Calculations on tetragonal potassium azide with r2SCAN+D4 yield an energy of formation of -0.23 eV/atom. As measured, it has a formation enthalpy of -1.4 kJ/mol (298 K).

Calculations on Ru2Ge3 [P-4c2, #116] with r2SCAN+rVV10 yield a cohesive energy of 5.45 eV per atom.

Calculations on Cr5Si3 [I4/mcm, #140] with vdW-DF-cx yield a volume of 11.5 Å³/atom. In the lab, Cr5Si3 (I4/mcm) shows a volume of 12.18 Å³/atom (diffraction).

Calculations on tetragonal magnesium difluoride with LDA yield a lattice constant a of 4.555 Å and a lattice constant c of 3.012 Å. In experiments on it, a = 4.62 Å (tP6).

With r2SCAN, we obtain for rhombohedral tetraboron carbide [R-3m, #166] a static permittivity of 8.7. In the lab, it shows a static permittivity of 10 (rhombohedral).

Calculations on half-Heusler yttrium platinum antimonide (using the r²SCAN-relaxed structure) with LC-ωPBE yield a theoretical least direct gap of 4.85 eV. Experiment gives it a band gap of 0.16 eV (high-temperature resistivity).

Calculations on Ba2BiInSe5 [Cmc21, #36] with r2SCAN+D3 yield a lattice constant a of 4.322 Å, a lattice constant b of 19.101 Å and a lattice constant c of 13.248 Å. In the lab, it shows a = 4.328, b = 19.117, c = 13.181 Å (293 K, diffraction, on the paper's own axes).

Calculations on tantalum(IV) chloride (TaCl4) [C2/m, #12] with HSE06 yield a lattice constant a of 13.534 Å, a lattice constant b of 6.773 Å, a lattice constant c of 8.921 Å and a cell angle β of 130.23 degrees. When it is measured, a = 11.898, b = 6.775, c = 8.145 Å (diffraction cell quoted from ICSD 402406, on the paper's own axes).

With r2SCAN0, we obtain for perovskite potassium trifluorocuprate(II) [I4/mcm, #140] a spin moment of Cu of 0.84 μB. When it is measured, the ordered moment is 0.48 μB (polytype a, for Cu).

With r2SCAN0, we obtain for anhydrous lithium hydroxide (LiOH) [P4/nmm, #129] a theoretical band gap of 7.18 eV.

With HSE06, we obtain for diamond (carbon) a static permittivity of 5.6. Experimentally, C (Fd-3m) has a static permittivity of 5.5 (diamond, 298 K).

With vdW-DF-cx, we obtain for tetragonal cerium dicarbide a net moment of 0.00 μB/atom.

Calculations on KAg2SbS3 [P-1] with optB86b-vdW yield a lattice constant a of 6.711 Å, a lattice constant b of 9.418 Å, a lattice constant c of 10.786 Å, a cell angle α of 90.10 degrees, a cell angle β of 93.34 degrees and a cell angle γ of 91.09 degrees.

Calculations on trinickel silicide (Ni3Si) [Pm-3m, #221] with PBE0 yield an isotropic shear modulus of 114 GPa, an isotropic Young's modulus of 295 GPa, an isotropic Poisson's ratio of 0.294, an elastic constant C11 of 348 GPa, an elastic constant C12 of 184 GPa and an elastic constant C13 of 184 GPa. In the lab, Ni3Si (Pm-3m) shows a Young's modulus of 139.3 GPa.

Calculations on Bi3O4Cl [C2/c, #15] with vdW-DF2 yield a volume of 20.9 Å³/atom. In the lab, Bi3O4Cl (C2/c) shows a volume of 18.66 Å³/atom (293 K, diffraction).

Calculations on B2 MgAg [Pm-3m] with revPBE+D3 yield an isotropic shear modulus of 37.1 GPa, an isotropic Young's modulus of 96.2 GPa, an isotropic Poisson's ratio of 0.295, an elastic constant C11 of 99.5 GPa, an elastic constant C12 of 67.7 GPa and an elastic constant C13 of 67.7 GPa. In the lab, MgAg (Pm-3m) shows a C11 of 87.2 GPa (beta', single crystal, 77 K) and a C12 of 57.65 GPa (beta', single crystal, 200 K).